Co$_{2.25}$Ni$_{0.75}$B (Pnma, no. 62), substitutionally disordered alloy | DFT-r2SCAN | volume 9.3 Å^3/atom
SrCuF$_{4}$ (I4/mcm, no. 140) | DFT-r2SCAN | volume 14.1 Å^3/atom; vs experimental value: volume 14.16 Å³/atom (diffraction)
Ag$_{0.25}$Cu$_{0.75}$GaSe$_{2}$ (I$\bar{4}$2d, no. 122), substitutionally disordered alloy | DFT-r2SCAN | volume 22.6 Å^3/atom
Zn$_{0.104}$Cd$_{0.896}$S (P6$_{3}$mc, no. 186), substitutionally disordered alloy | r²SCAN+rVV10 | volume 24.4 Å^3/atom
ordered InTe$_{0.75}$Se$_{0.25}$ (P2/c, no. 13) | r²SCAN+rVV10 | volume 28.4 Å^3/atom
imiterite Ag$_{2}$HgS$_{2}$ | DFT-r2SCAN | volume 20.8 Å^3/atom; vs experimental value: volume 20.34 Å³/atom (diffraction)
ZnO$_{0.067}$S$_{0.933}$ (P6$_{3}$mc, no. 186), substitutionally disordered alloy | DFT-r2SCAN | volume 19.0 Å^3/atom
Zr$_{5}$Te$_{4}$ (I4/m, no. 87) | DFT-r2SCAN | volume 25.4 Å^3/atom; vs experimental value: volume 24.74 Å³/atom (293 K, diffraction)
Zr$_{3}$Ge$_{0.5}$As$_{0.5}$ (P4$_{2}$/n, no. 86), substitutionally disordered alloy | DFT-r2SCAN | volume 20.9 Å^3/atom
VSe5 (Cmcm) | r²SCAN+rVV10 | volume 23.9 Å^3/atom
Zr$_{2}$ON$_{2}$ (P1, no. 1) | DFT-r2SCAN | volume 13.1 Å^3/atom
Fe$_{2.25}$Cr$_{0.75}$C (Pnma, no. 62), substitutionally disordered alloy | DFT-r2SCAN | volume 9.8 Å^3/atom
GdYCBr$_{2}$ (P3m1, no. 156) | r²SCAN+rVV10 | volume 24.0 Å^3/atom
PrSbTe (P4/nmm, no. 129) | r²SCAN+rVV10 | volume 30.2 Å^3/atom
Hf$_{0.75}$Ti$_{0.25}$P$_{2}$ (Pnma, no. 62), substitutionally disordered alloy | DFT-r2SCAN | volume 15.9 Å^3/atom
Ruddlesden–Popper Ba$_{3}$Zr$_{2}$O$_{7}$ | DFT-r2SCAN | volume 16.1 Å^3/atom
SrZn (P63/mmc) | r²SCAN+rVV10 | volume 34.0 Å^3/atom
KNbPdTe$_{3}$ (P2$_{1}$/m, no. 11) | r²SCAN+rVV10 | volume 27.7 Å^3/atom
BaAg$_{2}$GeS$_{4}$ (I$\bar{4}$2m, no. 121) | DFT-r2SCAN | volume 23.7 Å^3/atom; vs experimental value: volume 23.36 Å³/atom (diffraction)
Ir$_{0.5}$Pd$_{0.5}$F$_{4}$ (Fdd2, no. 43), substitutionally disordered alloy | DFT-r2SCAN | volume 12.7 Å^3/atom
TiTaSe (P4/nmm, no. 129) | r²SCAN+rVV10 | volume 18.5 Å^3/atom
Co0.5Mn0.5Si (P213), random alloy | DFT-r2SCAN | volume 11.1 Å^3/atom
Zr$_{0.024}$Ge$_{0.976}$O$_{2}$ (P4$_{2}$/mnm, no. 136), substitutionally disordered alloy | DFT-r2SCAN | volume 9.4 Å^3/atom
HfNbP (Pnma, no. 62) | DFT-r2SCAN | volume 16.7 Å^3/atom